| compound | space group | case | theory | remark | result | experimental value |
|---|---|---|---|---|---|---|
| claudetite II (As₂O₃) | - | - | r²SCAN with independent particles and HSE06's gap | - | high-frequency dielectric constant ε_∞ in the independent-particle approximation 3.60; Abbe number V_d 29.8; difference in optical absorption threshold between polarizations 0.07 eV; α(589 nm) 0.00 per μm | - |
| monoclinic S₂SbTl | C2/c, no. 15 | - | r²SCAN+rVV10 | - | electron density-of-states effective mass 0.59 mₑ; electron effective mass in the lightest direction 0.30 mₑ; m*_e along the heaviest axis 0.37 mₑ; energy separation to the next conduction band at the CBM 0.45 eV; hole density-of-states effective mass 1.03 mₑ; lowest hole effective mass in any crystal direction 0.32 mₑ | - |
| LiW3O9 | P-3m1 | - | r²SCAN, from the Fermi surface | - | direction-averaged plasma frequency 4.14 eV | - |
| YBiTe | P4/nmm | - | rev-vdW-DF2 | - | crystal density 7.96 g/cm3; formation energy with respect to competing phases -28 meV per atom; DOS at the Fermi level 0.18 per eV per atom | - |
| tetragonal Ga₂SrZn₂ | I4/mmm, no. 139 | - | DFT-r2SCAN | - | ΔH_f -0.4 eV per atom | - |
| tetragonal Cu₅GaZn₄ | P4/mmm, no. 123 | - | r²SCAN, from the optical spectrum | - | Drude plasma frequency 8.61 eV | - |
| tetragonal BeLiP | P4/nmm, no. 129 | - | r²SCAN+rVV10 | - | ΔH_f -0.6 eV per atom | - |
| tetragonal As₄SiSr₄ | I4̄2m, no. 121 | - | r²SCAN+rVV10 with independent particles and r²SCAN+rVV10's gap, where absorption reaches 1 per μm | by direct transitions alone, 0.21 eV above the indirect gap | absorption onset (α = 1 μm⁻¹) 1.22 eV | - |
| orthorhombic Cu₅SnY | Pnma, no. 62 | - | DFT-r2SCAN | - | crystal density 8.20 g/cm3; formation energy with respect to competing phases 23 meV per atom; atomisation energy per atom 4.10 eV per atom; DOS at the Fermi level 0.20 per eV per atom | - |
| HgInGa3 | I4mm | - | DFT-r2SCAN | - | magnetic moment 0.0 Bohr magnetons per atom | - |
| Rb4MnZr2Cl12 | R-3m | - | r²SCAN+rVV10 | - | ΔH_f -2.2 eV per atom | - |
| MgZn(O2)2 | P2/m | - | DFT-r2SCAN | - | magnetic moment 0.0 Bohr magnetons per atom | - |
| cubic CaRh₄Sr | F4̄3m, no. 216 | - | DFT-r2SCAN | - | crystal density 8.16 g/cm3; atomisation energy per atom 4.62 eV per atom; DOS at the Fermi level 1.21 per eV per atom | - |
| rhombohedral BaLi₅Zn₄ | R3̄m, no. 166 | - | DFT-r2SCAN | - | atomic volume 20 Å3/atom | - |
| tetragonal CrKS₄Th | I4mm, no. 107 | - | r²SCAN+rVV10 | - | hole effective mass in the heaviest direction 5.65 mₑ; splitting between the top two valence bands at the VBM 0.00 eV; closest approach in energy of the next band to the lowest conduction band in the vicinity of the CBM 0.08 eV; minimum splitting between the top two valence bands near the VBM 0.00 eV | - |
| triclinic Bi₂Br₇Rb | P1̄, no. 2 | - | r²SCAN+rVV10 | - | lowest optical phonon frequency 22 1/cm; highest vibrational frequency 206 1/cm | - |
| orthorhombic HgO | - | - | DFT-r2SCAN | - | electron density-of-states effective mass 2.61 mₑ; electron effective mass in the lightest direction 0.59 mₑ; m*_e along the heaviest axis 3.67 mₑ; energy separation to the next conduction band at the CBM 1.72 eV; hole density-of-states effective mass 4.76 mₑ; lowest hole effective mass in any crystal direction 0.78 mₑ | - |
| hexagonal O₁₁SrTa₄ | P6₃22, no. 182 | - | r²SCAN+rVV10 | - | atomic volume 13 Å3/atom | volume 13.05 Å³/atom (295 K, diffraction) |
| RaBaBi | I4/mmm | - | r²SCAN with the coupling to phonons | - | r2SCAN Sommerfeld coefficient 3.66 mJ/(mol K²) | - |
| Na2Zn(OH)4 | P21/c | - | DFT-r2SCAN | - | magnetic moment 0.0 Bohr magnetons per atom | - |
| orthorhombic CaNaP | Amm2, no. 38 | - | DFT-HSE06 | - | theoretical E_gap 1.9 eV | - |
| hexagonal Ge₂ILa₂ | P6₃/mmc, no. 194 | - | r²SCAN+rVV10 | - | transport spin polarization (negative if minority spins dominate) 0.0 %; Fermi velocity (RMS average) 6.04 10⁵ m/s; smallest principal plasma frequency 1.89 eV; bulk resistivity times mean free path, ρ_0λ 29.3 10⁻¹⁶ Ω m²; resistivity–mean free path product along the most favorable axis 21.9 10⁻¹⁶ Ω m²; ρλ figure of merit along the least favorable axis 88.9 10⁻¹⁶ Ω m² | - |
| orthorhombic NaO₃RbSi | Cmce, no. 64 | - | DFT-HSE06 | - | theoretical E_gap 4.9 eV | - |
| trigonal GaSe | P3̄m1, no. 164 | carriers: electrons | full matrix elements in PBEsol, on HSE06's bands | - | mobility of electrons from a full-matrix-element calculation 930 cm²/Vs | - |